DFT results

manganochromite (MnCr2O4) by HSEsol => calculated widest gap near the Fermi level 3.617 eV, calculated gap between filled and empty levels 3.617 eV, largest spin moment on one atom 4.474 μB; vs measured: band gap 2.5 eV (single crystal, 10 K, optical conductivity onset from reflectivity)
Li4NH (001) surface (I41/a, #88), 7.4 Å film by WC (remark: doubtful: it includes the strain energy of another functional's geometry) => surface energy 0.86 J/m2
Nb3CN2 (001) surface (Immm, #71), 9.5 Å film by GGA-PBEsol => work function 3.51 eV
Mg3P2 (111) surface (Pn-3m, #224), 13.8 Å film by revPBE+D3 => ionization energy 3.82 eV